DFT results

When Ag4Cr3MnO8 (space group C2/m) is calculated with DFT-r2SCAN, the max. atomic spin moment ms is 3.810 μ_B.
We ran DFT-PBE on CsVBr3 (space group P63/mmc) (remark: not the ground state) and found that its max. atomic spin moment ms is 3.158 μ_B. Experimentally, it has an ordered moment of 1.87 μB (for V, neutron diffraction).
We ran DFT-PBE on KCrSe2 (space group R-3m) (+1.5% (0001) biaxial strain, out-of-plane dimension fixed) and found that its max. atomic spin moment ms is 3.065 μ_B, its strain energy is 3.508 meV atom⁻¹ and its avg. in-plane stress (+ = tension) is 1.595 GPa.
We ran LDA+U on a free-standing 2D crystal of MnCdCl4 (cell parameters taken from MgCdCl4) and found that its max. atomic spin moment ms is 4.602 μ_B.
We ran DFT-r2SCAN on Li4Co3TeO8 (space group R-3m) and found that its max. atomic spin moment ms is 2.660 μ_B.
When H2PbCr2As2O10 (space group C2/m) is calculated with DFT-PBE, the max. atomic spin moment ms is 2.817 μ_B.
We ran PW91 on a sheet of Ca2FeO3Cl (+2% biaxial strain in its plane) and found that its max. atomic spin moment ms is 3.681 μ_B.
We ran DFT-r2SCAN on Pd2Ni3 (space group C2/m) (magnetic moments reversed on every other (010) plane) and found that its max. atomic spin moment ms is 0.851 μ_B.
When hexagonal close-packed Tm (biaxial ε∥ = -3%, (0001) plane) is calculated with DFT (LDA), the max. atomic spin moment ms is 1.176 μ_B, the strain energy is 14.03 meV atom⁻¹ and the avg. in-plane stress (+ = tension) is -2.759 GPa. Experimentally, unstrained Tm (hexagonal, P63/mmc) has an ordered moment of 7 μB (for Tm, neutron diffraction).
We ran PBE+U on SbCoO3 (space group R3) and found that its max. atomic spin moment ms is 2.769 μ_B.
When LiMgVO4 (space group Cmcm) is calculated with DFT-r2SCAN, the max. atomic spin moment ms is 0.000 μ_B.
When Ti3VO6 (space group R3) is calculated with rev-vdW-DF2, the max. atomic spin moment ms is 1.640 μ_B.